At the GGA-PBEsol level, M-yttrium tantalate shows a modulus of rigidity (Hill average) of 77.70 GPa, a modulus of elasticity (Hill average) of 201.3 GPa, a Poisson's ratio νH in the Hill approximation of 0.295, a polycrystalline P-wave velocity of 5.918 km/s, a transverse sound velocity vt of the polycrystalline aggregate of 3.189 km/s and a Debye temperature from elastic constants of 461.7 K. When YTaO4 (P2/c) is measured, the Young's modulus is 182 GPa (film, nanoindentation).

At the PET-OMat-S (machine-learned potential) level, Cd4Se3O in P-43m shows a modulus of rigidity (Hill average) of 13.61 GPa, a modulus of elasticity (Hill average) of 37.56 GPa, a highest Gamma-point phonon wavenumber of the calculated cell of 323.4 cm⁻¹, an enthalpy of mixing ΔH_mix from the F-43m end members CdSe and CdO of 62.21 meV per atom, a Poisson's ratio νH in the Hill approximation of 0.380 and a polycrystalline P-wave velocity of 3.547 km/s.

At the PET-OMat-S (machine-learned potential) level, Pt2CuAl2 in P3m1 shows a modulus of rigidity (Hill average) of 35.28 GPa, a modulus of elasticity (Hill average) of 98.08 GPa, an elastic stiffness c11 of 204.5 GPa, an elastic stiffness c12 of 126.3 GPa, an elastic stiffness c13 of 115.6 GPa and an elastic stiffness c33 of 214.2 GPa.

According to SevenNet-0 (machine-learned potential), LaAgAs in P-6m2 has a modulus of rigidity (Hill average) of 17.82 GPa, a modulus of elasticity (Hill average) of 49.51 GPa, a Poisson's ratio νH in the Hill approximation of 0.389, a polycrystalline P-wave velocity of 3.663 km/s, a transverse sound velocity vt of the polycrystalline aggregate of 1.560 km/s and a Debye temperature from elastic constants of 181.2 K.

At the MACE-MPA-0 (machine-learned potential) level, Hf3ScTi4P4 in I4mm shows a modulus of rigidity (Hill average) of 90.34 GPa, a modulus of elasticity (Hill average) of 228.9 GPa, a highest Gamma-point phonon wavenumber of the calculated cell of 338.8 cm⁻¹, an enthalpy of mixing ΔH_mix from the P4/nmm end members ScTiP and HfTiP of 3.058 meV per atom, a Poisson's ratio νH in the Hill approximation of 0.267 and a polycrystalline P-wave velocity of 6.065 km/s.

According to PET-OMAD-S (machine-learned potential), Li2MgSiSe3S in P1 has a modulus of rigidity (Hill average) of 14.05 GPa, a modulus of elasticity (Hill average) of 37.34 GPa, a Poisson's ratio νH in the Hill approximation of 0.329, a polycrystalline P-wave velocity of 4.218 km/s, a transverse sound velocity vt of the polycrystalline aggregate of 2.130 km/s and a Debye temperature from elastic constants of 252.0 K.

According to SevenNet-l3i5 (machine-learned potential), LaPdAs in I4_1md has a modulus of rigidity (Hill average) of 18.32 GPa, a modulus of elasticity (Hill average) of 51.46 GPa, an elastic stiffness c11 of 119.4 GPa, an elastic stiffness c12 of 67.87 GPa, an elastic stiffness c13 of 73.48 GPa and an elastic stiffness c33 of 144.6 GPa.

According to PET-OMat-S (machine-learned potential), Sr4PtPd in C2/m has a modulus of rigidity (Hill average) of 8.59 GPa, a modulus of elasticity (Hill average) of 21.98 GPa, a Poisson's ratio νH in the Hill approximation of 0.279, a polycrystalline P-wave velocity of 2.494 km/s, a transverse sound velocity vt of the polycrystalline aggregate of 1.380 km/s and a Debye temperature from elastic constants of 133.9 K.

According to PET-OMAD-S (machine-learned potential), ordered SnHg2Se2.5Te0.5 in P3m1 has a modulus of rigidity (Hill average) of 5.03 GPa, a modulus of elasticity (Hill average) of 14.28 GPa, an elastic stiffness c11 of 60.60 GPa, an elastic stiffness c12 of 56.65 GPa, an elastic stiffness c13 of 27.01 GPa and an elastic stiffness c33 of 20.67 GPa.

According to PET-MAD-S 1.6 (machine-learned potential), ordered Cs0.5K0.5Se0.5S0.5 in P3m1 has a modulus of rigidity (Hill average) of 8.71 GPa, a modulus of elasticity (Hill average) of 22.14 GPa, an elastic stiffness c11 of 29.37 GPa, an elastic stiffness c12 of 15.25 GPa, an elastic stiffness c13 of 8.94 GPa and an elastic stiffness c33 of 23.04 GPa.

According to MACE-MPA-0 (machine-learned potential), Hf3TaN in Pm-3m has a modulus of rigidity (Hill average) of 62.68 GPa, a modulus of elasticity (Hill average) of 168.0 GPa, an elastic stiffness c11 of 233.2 GPa, an elastic stiffness c12 of 145.7 GPa, an elastic stiffness c44 of 79.76 GPa and a Poisson's ratio νH in the Hill approximation of 0.340.

According to SevenNet-l3i5 (machine-learned potential), ordered MgSn0.5Si0.5As2 in I-4 has a modulus of rigidity (Hill average) of 16.60 GPa, a modulus of elasticity (Hill average) of 45.13 GPa, an elastic stiffness c11 of 73.46 GPa, an elastic stiffness c12 of 47.41 GPa, an elastic stiffness c13 of 45.30 GPa and an elastic stiffness c33 of 61.09 GPa.

According to PET-OMAD-S+D3(BJ) (machine-learned potential), Li2MgZrSe4 in P2/m has a modulus of rigidity (Hill average) of 33.21 GPa, a modulus of elasticity (Hill average) of 82.12 GPa, a Poisson's ratio νH in the Hill approximation of 0.236, a polycrystalline P-wave velocity of 4.434 km/s, a transverse sound velocity vt of the polycrystalline aggregate of 2.606 km/s and a Debye temperature from elastic constants of 322.9 K.

According to PET-OMat-S (machine-learned potential), GaAl5N3P3 in P3m1 has a modulus of rigidity (Hill average) of 58.39 GPa, a modulus of elasticity (Hill average) of 148.9 GPa, an elastic stiffness c11 of 181.6 GPa, an elastic stiffness c12 of 59.35 GPa, an elastic stiffness c13 of 74.42 GPa and an elastic stiffness c33 of 224.4 GPa.

According to MACE-MPA-0 (machine-learned potential), Ni5Ag in P4/mmm has a modulus of rigidity (Hill average) of 73.06 GPa, a modulus of elasticity (Hill average) of 191.7 GPa, an elastic stiffness c11 of 304.0 GPa, an elastic stiffness c12 of 76.50 GPa, an elastic stiffness c13 of 142.0 GPa and an elastic stiffness c33 of 203.6 GPa.

According to GGA-PBEsol, CaBi2O6 in P-31m has a modulus of rigidity (Hill average) of 40.48 GPa, a modulus of elasticity (Hill average) of 105.0 GPa, an elastic stiffness c11 of 188.7 GPa, an elastic stiffness c12 of 98.56 GPa and an elastic stiffness c13 of 51.85 GPa.

According to MACE-MPA-0 (machine-learned potential), NbTi2C2N in P3m1 has a modulus of rigidity (Hill average) of 182.6 GPa, a modulus of elasticity (Hill average) of 451.8 GPa, an elastic stiffness c11 of 526.0 GPa, an elastic stiffness c12 of 167.4 GPa, an elastic stiffness c13 of 177.9 GPa and an elastic stiffness c33 of 482.4 GPa.

According to PET-MAD-S 1.6 (machine-learned potential), AuCu2Zn in Pmmm has a modulus of rigidity (Hill average) of 40.16 GPa, a modulus of elasticity (Hill average) of 108.7 GPa, a Poisson's ratio νH in the Hill approximation of 0.354, a polycrystalline P-wave velocity of 3.860 km/s, a transverse sound velocity vt of the polycrystalline aggregate of 1.836 km/s and a Debye temperature from elastic constants of 257.8 K.

At the PET-OMAD-S (machine-learned potential) level, Ag2CdSiSe4 in I-42m shows a modulus of rigidity (Hill average) of 15.29 GPa, a modulus of elasticity (Hill average) of 42.05 GPa, an elastic stiffness c11 of 69.04 GPa, an elastic stiffness c12 of 48.12 GPa, an elastic stiffness c13 of 49.74 GPa and an elastic stiffness c33 of 70.97 GPa.

At the PET-OMAD-S (machine-learned potential) level, TaZr2CN2 in I4mm shows a modulus of rigidity (Hill average) of 140.1 GPa, a modulus of elasticity (Hill average) of 355.2 GPa, an elastic stiffness c11 of 420.5 GPa, an elastic stiffness c12 of 235.8 GPa, an elastic stiffness c13 of 111.5 GPa and an elastic stiffness c33 of 533.0 GPa.

At the GGA-PBEsol level, ScGaAl2N4 in Pmm2 shows a modulus of rigidity (Hill average) of 78.57 GPa, a modulus of elasticity (Hill average) of 205.8 GPa, a Poisson's ratio νH in the Hill approximation of 0.310, a polycrystalline P-wave velocity of 8.414 km/s and a transverse sound velocity vt of the polycrystalline aggregate of 4.417 km/s.

At the SevenNet-l3i5 (machine-learned potential) level, PdZnSb2 in P-3m1 shows a modulus of rigidity (Hill average) of 13.46 GPa, a modulus of elasticity (Hill average) of 38.00 GPa, an elastic stiffness c11 of 95.13 GPa, an elastic stiffness c12 of 70.41 GPa, an elastic stiffness c13 of 55.63 GPa and an elastic stiffness c33 of 95.80 GPa.

At the GGA-PBEsol level, scandium vanadate in P2/c shows a modulus of rigidity (Hill average) of 60.84 GPa, a modulus of elasticity (Hill average) of 162.5 GPa, a relative energy E_rel (reference: I41/a structure) of 19.98 meV per atom, a Poisson's ratio νH in the Hill approximation of 0.336 and a polycrystalline P-wave velocity of 7.481 km/s.

According to MACE-MPA-0 (machine-learned potential), Hf4Ir4BiSb3 in P-43m has a modulus of rigidity (Hill average) of 73.98 GPa, a modulus of elasticity (Hill average) of 193.2 GPa, a highest Gamma-point phonon wavenumber of the calculated cell of 178.2 cm⁻¹, an enthalpy of mixing ΔH_mix from the F-43m end members HfIrSb and HfIrBi of 2.281 meV per atom, a Poisson's ratio νH in the Hill approximation of 0.306 and a polycrystalline P-wave velocity of 4.458 km/s.